Calculated properties

Calculations on the strontium gold arsenide SrAuAs (#187) (ε_biax = +2.4% in the (0001) plane) with PET-OMAD-S (machine-learned potential) yield an average volume per atom of 25.1 Å3/atom.
With MACE-MPA-0 (machine-learned potential), we obtain for RuCo8 intermetallic (#139) an average volume per atom of 11.3 Å3/atom.
With N12, we obtain for the cadmium cobalt fluoride CdCoF5 (#71) (alternating spin-up and spin-down (110) planes) an average volume per atom of 14.1 Å3/atom.
With PET-OMat-S (machine-learned potential), we obtain for VRhCoIr intermetallic (#47) (ε_biax = -1.6% in the (001) plane) an average volume per atom of 12.7 Å3/atom.
With rMS-RPBEl, we obtain for WO2 (tungsten dioxide) (#225) an average volume per atom of 10.0 Å3/atom. As measured, WO2 (P21/c) has a volume of 11.09 Å³/atom (diffraction).
With r²SCAN, we obtain for MgY2O4 (Cmce) an average volume per atom of 12.2 Å3/atom.
With LDA, we obtain for the aluminum bismuth selenide AlBiSe (#11) an average volume per atom of 28.2 Å3/atom.
Calculations on the tantalum copper boride TaCuB (#63) (P = 8 GPa) with r²SCAN yield an average volume per atom of 11.1 Å3/atom.